DFT results

crystal  space group  system  experiment  method  remark  top optical phonon [cm-1]
cubic TiBaO3  Pm-3m  -  TiBaO3 (P4mm): highest zone-centre phonon = 515 cm⁻¹ (single crystal, Raman)  PET-OMAD-S (machine-learned potential)  without LO-TO splitting  454
orthorhombic PbTiSr2O6  Amm2  -  -  DFT-PBE  without LO-TO splitting  693
hexagonal MoSSe  P63mc  -0.8% uniaxial strain along [1-100]  MoSSe (Janus 2H-type monolayer, P3m1): highest zone-centre phonon = 441 cm⁻¹ (monolayer, 298 K, Raman)  GFN1-xTB (tight binding)  doubtful: it relaxed to a cell whose proportions differ from the given one's by over 8%; without LO-TO splitting  366
tetragonal Pd2GdP2  I4/mmm  on the lattice of CaPd2P2  -  DFT-PBE  without LO-TO splitting  443
CuPt-ordered In0.5Ga0.5Sb  -  -2.25% biaxial strain in the (0001) plane  -  PET-OMat-S (machine-learned potential)  without LO-TO splitting  199
B2 RuTi  Pm-3m  -  -  DFT-PBE  without LO-TO splitting  218
Si-XII  -  +0.5% biaxial strain in the (0001) plane  unstrained Si (diamond cubic, Fd-3m): highest zone-centre phonon = 520 cm⁻¹ (single crystal, micro-Raman)  spline MEAM (force field)  doubtful: this method may have relaxed the cell to another structure than the given one; without LO-TO splitting  561
B4N3P  Pmm2  -  -  DFT-PBEsol  without LO-TO splitting  1049
wurtzite AlSb  -  -1.5% uniaxial strain along [0001]  unstrained AlSb (F-43m): highest zone-centre phonon = 319 cm⁻¹ (infrared reststrahlen reflectivity)  DFT-r2SCAN  without LO-TO splitting  330
cubic Mg3P2  Pn-3m  +0.75% biaxial strain in the (111) plane  -  DFT-PBE  without LO-TO splitting  374
tetragonal BiLa2F2Cl  P4mm  -  -  DFT-r2SCAN  without LO-TO splitting  277
Tc2Al  I4/mmm  -1.5% uniaxial strain along [001]  -  DFT-PBEsol  without LO-TO splitting  352
cubic SnZrMg2O6  Fm-3m  -  -  rigid-ion Morse (force field)  without LO-TO splitting  1008
orthorhombic ordered Si0.5Ge0.5  Pmma  -  Si0.5Ge0.5 (diamond-type random alloy, Fd-3m): highest zone-centre phonon = 490 cm⁻¹ (film, 300 K, Raman scattering)  DFT-PBEsol  without LO-TO splitting  480
AgCuIn4  I422  -  -  DFT-r2SCAN  without LO-TO splitting  184
orthorhombic TiSi2O6  C222  -2.4% uniaxial strain along [010], other dimensions held  -  DFT-PBE  without LO-TO splitting  1152
trigonal SnZnAg2H8  P3m1  -  -  PET-MAD-S 1.6 (machine-learned potential)  without LO-TO splitting  1912
monoclinic AgH4InO4  P2/m  -  -  SevenNet-l3i5+D3(BJ) (machine-learned potential)  without LO-TO splitting  3729
monoclinic ordered LiAlSe1.5Te0.5  C2  -  -  PET-MAD-S 1.6+D3(BJ) (machine-learned potential)  without LO-TO splitting  385
cubic RuRb4S4  P-43m  -  -  PET-OMat-S (machine-learned potential)  without LO-TO splitting  353
Ti  P6/mmm  -  -  DFT (LDA)  without LO-TO splitting  224
rhombohedral Al3Co3TaTi  R-3m  -  -  MACE-MPA-0 (machine-learned potential)  without LO-TO splitting  395
elpasolite LaLiCs2Cl6  Fm-3m  +1.5% shear strain between [001] and [110]  -  DFT-PBEsol  without LO-TO splitting  275
RuNiSi  F-43m  -  -  DFT-PBE  without LO-TO splitting  280
tetragonal Nb2Se5  I4/mmm  -  -  SevenNet-0 (machine-learned potential)  without LO-TO splitting  311
wurtzite CdSe  P63mc  -  -  DFT (LDA)  without LO-TO splitting  192
cubic Zn2AgCa  Fm-3m  -  -  DFT-PBE  without LO-TO splitting  246
MoCrO5S  Pm  -1% biaxial strain in the (001) plane  -  PBE+D3(BJ)  without LO-TO splitting  1008
cubic TiC  -  +2% biaxial strain in the (111) plane  -  GFN1-xTB (tight binding)  without LO-TO splitting  354
monoclinic TaSbO5  Pm  -  -  PET-OMat-S (machine-learned potential)  without LO-TO splitting  856
rhombohedral ordered Sn0.75Si0.25O2  R-3  -  -  rigid-ion Morse (force field)  without LO-TO splitting  826
1T-TiS2  -  +2% biaxial strain in the (0001) plane  -  GFN1-xTB (tight binding)  doubtful: it relaxed to a cell whose proportions differ from the given one's by over 8%; without LO-TO splitting  305